DFT results

Crystal  Symmetry  Case  Method  Remark  Result  lab value
ordered Hf0.5Zr0.5Br4  P2  neutral V_{Br} defect (site 2 of 4), supercell of 30 atoms  vdW-DF2  -  cell spin magnetic moment 1 Bohr magnetons; maximum atom-resolved spin moment 0.532 Bohr magnetons  -
Be4MnRu  P63mc  neutral Ru_{Mn} defect, supercell of 36 atoms  GGA-PBE  -  mean radial displacement of the defect's first coordination shell (positive outward) 0.005 angstrom; maximum change in position of a host atom 0.035 angstrom  -
2H-lead diiodide  -  two-dimensional (2D) nanosheet, 3-layer  LDA  -  CBM effective mass 0.23 m₀  -
Li2PtF6  P42/mnm  (001) surface, 18.3 Å film  rSCAN  doubtful: it includes the strain energy of another functional's geometry  surface energy per unit area 0.39 J/m^2  -
molybdenite (molybdenum(IV) sulfide)  P63/mmc  neutral V_{Mo} defect, supercell of 24 atoms  LDA  doubtful: the moment doesn't fit the electron count, so bands are partly filled on this k-mesh  cell spin magnetic moment 1.621 Bohr magnetons; maximum atom-resolved spin moment 0.178 Bohr magnetons  -
ordered Si0.375Ge0.625  Pmm2  neutral V_{Ge} defect (site 2 of 4), +0.75% biaxial strain in the (100) plane (cubic {110}), 32-atom supercell  GGA-PBEsol  -  mean radial displacement of the defect's first coordination shell (positive outward) -0.331 angstrom; maximum change in position of a host atom 0.440 angstrom  -
LiBeAs  P4/nmm  neutral H_{i} defect, supercell of 48 atoms  GGA-PBE  -  maximum change in position of a host atom 0.269 angstrom  -
WRuO4  P-421m  -  GGA-PBE  doubtful: it includes the strain energy of another functional's geometry  E_form -1.59 eV atom⁻¹  -
Y2BNBr2  Cm  two-dimensional (2D) nanosheet, layer number N = 1  PBE+D3(BJ)  -  average nearest-neighbor distance 2.192 angstrom; distance between the outermost atomic planes 6.755 angstrom; lattice parameter along the a axis 3.762 angstrom; b 6.955 angstrom  -
HfZr2O6  C2  -  GGA-PBEsol  -  E_form -3.22 eV atom⁻¹  -
2H-tin(IV) sulfide  -  two-dimensional (2D) nanosheet, 3-layer  HSEsol  -  VBM depth below vacuum 7.27 eV  SnS2 (P-3m1): ionisation energy 6.44 eV (single crystal, 300 K, slight surface contamination, possible band bending, XPS)
2H-molybdenum ditelluride  P63/mmc  two-dimensional (2D) nanosheet, 3-layer  GLLB-SC  -  calculated minimum direct band gap 1.456 eV  bulk MoTe2 (P63/mmc): smallest direct gap 1.06 eV (spectroscopic ellipsometry)
ordered Hf0.5Zr0.5Se2  C2/m  -  PBE+D3(BJ)  -  mean spacing of neighbouring layers 6.052 angstrom  -
ZrCuSi2  P4/nmm  -  GGA-PBEsol  -  mean atomic volume 15.1 Å³/atom  -
WTeSe  C2/m  two-dimensional (2D) nanosheet, 2-layer  LDA  -  electron affinity (EA) 3.94 eV  -
Hg2ZnSeTe2  I-4m2  -  LDA  doubtful: it includes the strain energy of another functional's geometry  E_form -0.13 eV atom⁻¹  -
InSbSTe2  R3m  -  LDA  -  calculated gap between the highest occupied and lowest unoccupied levels 0.000 eV  -
Y2GeI2  R-3m  two-dimensional (2D) nanosheet, 2-layer  PBE+D3(BJ)  -  average nearest-neighbor distance 2.979 angstrom; distance between the outermost atomic planes 17.59 angstrom; mean spacing of neighbouring layers 10.48 angstrom  -
InGaAsSb  R3m  (11-20) surface, 8.8 Å film  PW91  doubtful: it includes the strain energy of another functional's geometry  surface energy per unit area 0.43 J/m^2  -
tin(II) sulfide  -  two-dimensional (2D) nanosheet  GGA-PBEsol  -  electron affinity (EA) 3.22 eV  -
Ge2BiSbTe4Se  Cm  -  PET-MAD-S 1.6 (machine-learned potential)  -  mean atomic volume 31.8 Å³/atom  -
W2Mo2S7Se  Pm  -  GGA-PBE  -  calculated width of the largest electronic gap close to E_F 0.818 eV; calculated gap between the highest occupied and lowest unoccupied levels 0.818 eV  -
ScSb3SeTe5  Cm  two-dimensional (2D) nanosheet, 2-layer  LDA  doubtful  electron affinity (EA) 4.12 eV  -
ordered GeS0.25Te0.75  Pm  -  rVV10  -  avg. distance from Te to its 3 NNs 2.868 angstrom  -
Hf4N3  R3m  -  GGA-PBE  -  lattice parameter along the a axis 3.197 angstrom; unit-cell parameter c 31.77 angstrom; mass per unit volume 13.39 g/cm³; average nearest-neighbor distance 2.255 angstrom; shortest interatomic contact 2.225 angstrom  -
Li2IrGa  F-43m  (110) surface, 6.3 Å slab  GGA-PBE  -  calculated electronic band gap 0.00 eV  -
rock-salt CaO  Fm-3m  (110) surface, 6.8 Å film  rigid-ion Morse (force field)  -  surface energy per unit area 1.47 J/m^2  CaO (Fm-3m): mean surface energy 1.31 J/m² (298 K, surface enthalpy)
GaScIn2O6  R3  -  HSE  -  calculated electronic band gap 4.01 eV  -
alpha-Bi2Pd  -  (010) surface, 4.3 Å slab  PW91  -  calculated electronic band gap 0.00 eV  bulk Bi2Pd (α, C2/m): band gap 0 eV (a metal, no gap)
TiW  Cmmm  Sc_{Ti} defect, site fraction 1/16  r²SCAN  doubtful: it includes the strain energy of another functional's geometry  substitutional energy 0.89 eV  -
W2TaMo  Ama2  -  r²SCAN  -  density of electronic states g(E) within roughly 0.4 eV on either side of the Fermi level 0.656 states/eV per atom; excess enthalpy over a mechanical mixture of Ama2 WMo and Ama2 WTa 9.214 meV atom⁻¹  -
Ca3BN3  P4/mmm  C_{N} defect (next to 1 B), site fraction 1/12  GGA-PBEsol  -  substitutional energy 3.30 eV  -